Computed values

When unstrained SiO2 (C2221) is measured, the volume is 15.08 Å³/atom (diffraction). Within SevenNet-0+D3(BJ) (machine-learned potential), orthorhombic tridymite (SiO2) (space group C2221) (uniaxial strain ε = -1.5% along [010]) is found to have a volume of 14 Å³/atom. Within DFT-PBE, RbNiFeAs2 (space group I-4m2) is found to have a volume of 21 Å³/atom. In the lab, InP (F-43m) shows a volume of 25.03 Å³/atom (diffraction). Within MACE-MPA-0 (machine-learned potential), WZ InP is found to have a volume of 27 Å³/atom. Within PET-OMat-S (machine-learned potential), Hf6TaC7 (space group C2/m) is found to have a volume of 12 Å³/atom. In2Al2N3Sb (space group P3m1) (-3% biaxial strain in the (0001) plane) was studied in r2SCAN+D3(BJ), where its volume equals 16 Å³/atom. CdSnO2 (space group P4mm) was studied in DFT (LDA) (remark: doubtful: it relaxed to a cell whose proportions differ from the given one's by over 8%), where its volume equals 16 Å³/atom. Within WC, Mo2Al (space group Fm-3m) is found to have a volume of 17 Å³/atom. Within DFT-r2SCAN, BiAl3O6 (space group R3) is found to have a volume of 10 Å³/atom. Within SevenNet-l3i5 (machine-learned potential), ordered In0.5Ga0.5AlO3 (space group Cm) (-3% biaxial strain parallel to (100)) is found to have a volume of 11 Å³/atom. FePtNi6 (space group Pmm2) (+1.5% biaxial strain parallel to (001)) was studied in PET-OMat-S (machine-learned potential), where its volume equals 12 Å³/atom. KCuNbN2 (space group P-4m2) (+0.8% biaxial strain parallel to (100)) was studied in PET-MAD-S 1.6 (machine-learned potential), where its volume equals 17 Å³/atom. Within EAM (force field), Co3Pd (space group P-6m2) is found to have a volume of 12 Å³/atom. ordered Zr0.5Ti0.5O2 (space group Cmmm) (-0.5% biaxial strain parallel to (001)) was studied in DFT-PBEsol, where its volume equals 11 Å³/atom. As measured, LiNbO3 (R3c) has a volume of 10.61 Å³/atom (293 K, diffraction). LiNbO3 (space group R3m) was studied in AM05, where its volume equals 12 Å³/atom. ordered ZnS0.6Se0.4 (space group R3m) was studied in DFT-PBE, where its volume equals 22 Å³/atom. Within DFT-PBEsol, NbAg (space group Pmma) is found to have a volume of 17 Å³/atom.